When the (100) surface of β-SrSi2 [I41/amd] (4.4 Å film) is calculated with rev-vdW-DF2 (remark: doubtful: it includes the strain energy of another functional's geometry), the surface energy σ is 1.00 J m⁻². When an yttrium-on-potassium substitution in C15 Bi2K (1-in-8 replacement) is calculated with LAK (remark: doubtful: the k-mesh, or the interpolation on it, may be too coarse), the electronic density of states near the Fermi level (within about 0.4 eV) is 0.378 states/eV per atom. Experiment gives AuGa2 (Fm-3m) a volume of 18.57 Å³/atom (diffraction). When fluorite-type AuGa2 is calculated with PBE, the volume is 19.9 A^3/atom. We ran PBEsol on a neutral boron-site vacancy in AlB2-type yttrium diboride (simulation box of 24 atoms) and found that its electronic density of states near the Fermi level (within about 0.4 eV) is 0.333 states/eV per atom. In experiments on HfO2 (P21/c), the volume is 11.53 Å³/atom (diffraction). When tetragonal hafnia is calculated with BLYP, the volume is 11.7 A^3/atom. When a neutral copper-site vacancy (6-fold site) in CaCu5-type Cu5La (La-rich case, periodic cell with 36 atoms) is calculated with PET-OMAD-S (machine-learned potential), the defect formation enthalpy ΔH_f is 0.55 eV. We ran r2SCAN+rVV10 on Co3Ir [Pm-3m] (remark: doubtful: it includes the strain energy of another functional's geometry) and found that its E_f is 0.04 eV/atom. When In2O9Sc4 [Cm] is calculated with HSE03, the computed band gap is 4.19 eV. When a neutral O vacancy (next to 1 Cd and 3 Zn) in CdZnO2 [P3m1] (36-atom cell, from the pure elements) is calculated with PBEsol+D3(BJ) (remark: doubtful: it includes the strain energy of another functional's geometry), the defect formation enthalpy ΔH_f is 3.46 eV. We ran r2SCAN on TaNb3N4 [Imm2] (remark: doubtful: it includes the strain energy of another functional's geometry) and found that its E_f is -1.29 eV/atom. When a (111)-oriented surface of Mo (molybdenum) [Im-3m] (slab thickness = 5.4 Å) is calculated with PBEsol, the avg. NN distance r_NN is 2.509 Å, the slab thickness d between the centres of the outermost atoms is 3.939 Å and the closest atom–atom distance is 2.484 Å. We ran r2SCAN on the (001) surface of rock-salt ScP [Fm-3m] (10.6 Å film) and found that its vacuum work function is 4.37 eV.